CsTlSe (P4/nmm)
functional: MS-B86bl
harmonic mean of the directional hole effective masses: 1.624 m₀

3R-tungsten disulfide
functional: rev-vdW-DF2
remark: doubtful: two programs disagree under rev-vdW-DF2
phonon thermal conductivity along the c-axis at 300 K: 3.269 W/m·K
experimental value: WS2 (P63/mmc): thermal conductivity = 2.9 W/(m K) (along c, 295 K, frequency-domain thermoreflectance)

Ti$_{2}$BTe (R$\bar{3}$m)
functional: HSE06
lowest q = 0 optical phonon frequency ν$_{opt}$ (minus sign if imaginary): 143.8 cm-1

Mg$_{2}$ZnCd$_{3}$Se$_{4}$Te$_{2}$ (P1)
functional: vdW-DF-cx
remark: doubtful
harmonic mean of the directional hole effective masses: 0.291 m₀

Ti3SnC (Pm-3m)
functional: r2SCAN
crystal density: 6.000 g/cm3
⟨d$_{NN}$⟩: 2.293 angstrom
unit cell dimension a: 4.234 angstrom
mean distance d$_{avg}$ of the 12 nearest atoms from the Sn site: 2.994 angstrom

A15 Mo3Sn (Pm-3n)
functional: r2SCAN
formation energy from the elements: 0.06 eV atom⁻¹

HfTiCN (P2/m)
functional: r2SCAN
volume: 11.0 Å³/atom

CuS (P63mc), -2.4% biaxial strain in the (0001) plane
functional: r2SCAN
remark: doubtful
strain energy per atom: 7.993 meV atom⁻¹

W$_{2}$NiAl$_{3}$ (R$\bar{3}$m), under uniaxial strain of -1.5% in the [0001] direction
functional: HSE06
remark: without LO-TO splitting
top zone-centre optical mode: 596 cm-1

Mg3HgS4 (Cmmm), +1.8% shear strain between [100] and [010]
functional: HSE06
calculated smallest valence-to-conduction band gap at the same k-point: 1.149 eV
strain energy per atom: 0.860 meV atom⁻¹
shearing stress (τ): 0.826 GPa

zinc-blende cadmium oxide, under 12 GPa pressure
functional: WC
volume: 14.7 Å³/atom
experimental value: CdO (Fm-3m) at ambient pressure: volume = 12.94 Å³/atom (diffraction)

Pt$_{3}$Cu$_{2}$Ga (P2/m)
functional: MACE-MPA-0 (machine-learned potential)
highest Γ-point phonon frequency of the simulation cell: 210.2 cm-1

zinc telluride (ZnTe) (R$\bar{3}$m)
functional: r²SCAN+rVV10
volume: 28.0 Å³/atom
experimental value: ZnTe (F-43m): volume = 28.08 Å³/atom (diffraction)

strontium peroxide (SrO$_{2}$) (Cmcm), under uniaxial strain of -3% in the [100] direction
functional: r²SCAN+D4
static relative permittivity: 6.5

K$_{2}$CaCdP$_{2}$ (P$\bar{4}$m2)
functional: PBEsol
volume: 27.0 Å³/atom

Ir$_{2}$CoNi (I$\bar{4}$m2)
functional: r2SCAN
remark: doubtful: a missing or small moment may come from starting with too little spin, or none
unit cell dimension a: 3.621 angstrom
lattice constant c: 7.490 angstrom
crystal density: 16.98 g/cm3
⟨d$_{NN}$⟩: 2.561 angstrom

ZnHg$_{3}$Se$_{4}$ (R3m)
functional: B3LYP
calculated smallest valence-to-conduction band gap at the same k-point: 0.382 eV

Zr$_{3}$SiO$_{8}$ (I$\bar{4}$2m)
functional: PBEsol
formation energy from the elements: -3.34 eV atom⁻¹

NbFe2In (Fm-3m), +2% biaxial strain in the (110) plane
functional: r2SCAN
strain energy per atom: 13.21 meV atom⁻¹
mean in-plane stress σ$_{∥}$ (positive = tensile): 7.168 GPa

Nb$_{5}$Mo (P4/mmm)
functional: PBEsol
lowest q = 0 optical phonon frequency ν$_{opt}$ (minus sign if imaginary): 57.08 cm-1
phonon-induced electrical resistivity parallel to the basal plane at 300 K: 13.32 uOhm cm
phonon-induced electrical resistivity in the c direction at 300 K: 16.17 uOhm cm
electron-phonon coupling strength λ: 0.830
electron mean free path λ (300 K): 4.235 nm

BaPbTi$_{2}$O$_{6}$ (Pmm2)
functional: LDA
calculated smallest valence-to-conduction band gap at the same k-point: 2.200 eV

HfSeH$_{2}$ (R$\bar{3}$m), (0001) biaxial strain, ε = -2%
functional: HSE06+D3
out-of-plane strain ε$_{⊥}$ for the (0001) orientation: 0.735 %

NaLiIn$_{2}$Te$_{4}$ (I$\bar{4}$)
functional: r2SCAN
calculated E$_{g}$: 1.83 eV

BaPdZn2 (R-3m)
functional: PET-OMAD-S (machine-learned potential)
volume: 23.4 Å³/atom